Calculated properties

- Tl₆VI₈ in Fm3̄m, No. 225: r2SCAN+U+rVV10 computed bandgap 2.05 eV
- Ba₂GeS₄ in Pnma, No. 62: r2SCANh mean atomic volume 27.5 Å³/atom [observed: volume = 26.92 Å³/atom (diffraction)]
- La₂FeOsN₅ in P4/mmm, No. 123: r²SCAN heat of formation -0.70 eV/atom
- Fe₂WO₆ in Fdd2, No. 43: r2SCAN+U mean atomic volume 11.6 Å³/atom [observed: Fe2WO6 (Pbcn): volume = 10.59 Å³/atom (diffraction)]
- Hg2CdTe3 in Cmc21: r2SCAN+rVV10 heat of formation -0.27 eV/atom
- antifluorite dirubidium telluride in Fm3̄m, No. 225: r²SCAN net magnetization 0.00 μB per atom
- NaHfI₅ in Fddd, No. 70: r²SCAN heat of formation -1.17 eV/atom
- monoclinic V₆C₅ in C2/m, No. 12: PBE computed bandgap 0.00 eV [observed: V6C5 (phase not stated): band gap = 0 eV (metallic, no gap)]
- LiTl2AlF6 in P4/mmm: r²SCAN mass density 6.60 g/cm³, cohesive energy of the solid 4.40 eV/atom
- SrAuTeF in Cmme: r2SCAN+rVV10 net magnetization 0.00 μB per atom
- LaYMgHfO6 in P21: r²SCAN mean atomic volume 12.6 Å³/atom
- Cr₅MnAs₂ in P4̄m2, No. 115, without spin polarization: PBE heat of formation -0.04 eV/atom